Simulation summary

Task: estimate the AM05 result for a neutral vacant Si site (site 2 of 4) in Ge₃Si₂ in Cm, #8 (30-atom cell, Si-rich) (remark: doubtful: it includes the strain energy of another functional's geometry).
Answer: ΔE_f 2.40 eV

Task: estimate the B3LYP result for Zn replacing Al in AlIn₂P₂As in P3m1, #156 (under +1.5% of biaxial strain in the (0001) plane (on the ordered crystal's own axes), 1 in 4).
Answer: theoretical energy of the lowest unoccupied state relative to the highest occupied state 0.000 eV

Task: estimate the GGA-PBEsol result for an atomically thin sheet of Bi₂OS₂.
Answer: ionisation energy 4.98 eV

Task: estimate the SevenNet-l3i5 (machine-learned potential) result for RbO₃I in R3m, #160.
Answer: mean atomic volume 19.9 Å³ per atom
Experimentally, RbO3I (Pm-3m) has a volume of 18.47 Å³/atom (diffraction).

Task: estimate the HSE06 result for Sr₆Li₂SbAsO₁₂ in R-3, #148 (remark: doubtful: it includes the strain energy of another functional's geometry).
Answer: LiSr₃SbO₆–LiSr₃AsO₆ mixing energy (R-3c endmembers as reference) 1.732 meV/atom

Task: estimate the PW91 result for a (010)-oriented surface of ZnCd₂MgTe₄ in Cm, #8 (6.9 Å film).
Answer: EA 3.67 eV

Q: What does r²SCAN give for Br replacing Te in Hf₂SSe₂Te in P3m1, #156 (25% Br) (remark: doubtful)?
A: The DOS near E_F (about ±0.4 eV) is 0.189 states/eV per atom.

Q: What does PBE+D3(BJ) give for a sheet of 3R-TaS2 in R3m (2 layers)?
A: The average nearest-neighbour interatomic distance is 2.469 Å, the out-of-plane distance between the outermost atoms is 9.117 Å and the mean interlayer spacing ⟨d⟩ is 5.979 Å.

Task: estimate the GGA-PBE result for a (001)-oriented surface of Cu₂Co in I4/mmm, #139 (22.5 Å film).
Answer: magnetic moment 0.54 μ_B/atom

Q: What does GGA-PBE give for WHfN₂ in P-6m2, #187?
A: The E_form is -0.89 eV atom⁻¹.

Task: estimate the LAK result for a (010)-oriented surface of Al₂Ga₂InAs₅ in Cm, #8 (8.2 Å film) (remark: doubtful: it includes the strain energy of another functional's geometry).
Answer: surface energy per unit area 0.73 J/m2

Q: What does RPBE+D3 give for AlInS₃ in R32, #155 (remark: doubtful: it includes the strain energy of another functional's geometry)?
A: The E_form is -0.85 eV atom⁻¹.